* ZrSnGe$_2$O$_8$ (P$\bar{1}$, triclinic): DFT (PBEsol) calculated bandgap energy 2.6 eV
* NaAuTe (11$\bar{2}$0) (P6$_3$/mmc, hexagonal), thickness t = 7.1 Å: HSEsol calculated bandgap energy 2.2 eV
* orthorhombic ZnGeN$_2$ (100), thickness t = 8.3 Å: HSE06@PBE calculated bandgap energy 2.2 eV; vs experiment: bulk ZnGeN2 (Pna21): band gap = 3.2 eV (powder, diffuse reflectance at room temperature)
* HfTa2Si6, (001) film, about 13 Å thick ({0001} on the underlying hexagonal axes), with Sn for the outermost Si: DFT (PBEsol) calculated bandgap energy 0.0 eV
* WMoO4 (Cm): HSE06@PBE calculated bandgap energy 1.6 eV
* ordered Mg$_{0.75}$Zn$_{0.25}$O (11$\bar{2}$0) (R$\bar{3}$m, rhombohedral), thickness t = 4.5 Å: vdW-DF-C09 calculated bandgap energy 0.6 eV
* PbSnSeTe (R3m), (11-20) surface, 6.7 Å film: PBE0@PBE calculated bandgap energy 1.5 eV
* NiCu$_2$, (111) surface slab, thickness ≈ 13 Å: RPBE calculated bandgap energy 0.0 eV
* HfPtS$_4$ (P2/m, monoclinic): GLLB-SC (remark: doubtful: the cell's symmetry or starting geometry may have kept it from a lower structure) calculated bandgap energy 1.1 eV
* MoSSe (P6$_3$mc, hexagonal), 2D form, 3 monolayers: HSE06@PBE calculated bandgap energy 0.7 eV; vs experiment: MoSSe (P3m1): optical gap = 1.68 eV (film, 1 layer, photoluminescence)
* AlSb (110), thickness t = 17.4 Å: r2SCAN+rVV10 calculated bandgap energy 0.8 eV; vs experiment: bulk AlSb (F-43m): band gap = 1.6 eV (300 K)
* Ba$_2$ZrTiO$_6$ (P4/mmm, tetragonal): HSEsol calculated bandgap energy 3.7 eV; vs experiment: Ba2ZrTiO6 (alloy, Pm-3m): band gap = 3.3 eV (diffuse reflectance)
* ω-Zr (0001), thickness t = 11.4 Å: r2SCAN meta-GGA calculated bandgap energy 0.0 eV; vs experiment: bulk Zr (ω, P6/mmm): band gap = 0 eV (a metal, no gap)
* PtCu3 (P2/m): DFT-LDA calculated bandgap energy 0.0 eV; vs experiment: PtCu3 (disordered fcc (A1), Fm-3m): band gap = 0 eV (metallic, no gap)
* B1 BaTe (110), thickness t = 14.8 Å: DFT (PBEsol) calculated bandgap energy 1.3 eV
* CaYAsS (110) (P4/mmm, tetragonal), thickness t = 11.4 Å: DFT (PBE) calculated bandgap energy 0.3 eV
* Al$_2$In$_2$AsSb$_3$ (Cmm2, orthorhombic): HSE06 hybrid DFT calculated bandgap energy 0.9 eV
* Ti$_2$O, (10$\bar{1}$1) surface slab, thickness ≈ 11 Å: DFT-LDA calculated bandgap energy 0.0 eV
* ordered PtGe$_{0.5}$Si$_{0.5}$ (010) (Pmc2$_1$, orthorhombic), thickness t = 18.3 Å: DFT (PBEsol) calculated bandgap energy 0.0 eV
* ordered Cs$_{0.5}$K$_{0.5}$F (P4/mmm, tetragonal): HSE06@PBE calculated bandgap energy 7.0 eV
* ilmenite-type MgGeO$_3$ (R$\bar{3}$, rhombohedral): DFT (PBE) calculated bandgap energy 3.6 eV; vs experiment: MgGeO3 (Pbca): optical gap = 5.68 eV (polycrystal, 295 K, diffuse reflectance)
* LuOF (0001) (R$\bar{3}$m, rhombohedral), thickness t = 18.6 Å: DFT (PBEsol) calculated bandgap energy 4.5 eV
* AuCd₂CuPb₂ (F222), (110)-oriented surface, t_film = 7.1 Å: revPBE+D3(BJ) calculated bandgap energy 0.0 eV
* HfSiO$_4$ (Pmn2$_1$, orthorhombic): DFT (PBE) calculated bandgap energy 3.0 eV; vs experiment: HfSiO4 (amorphous): band gap = 6.0 eV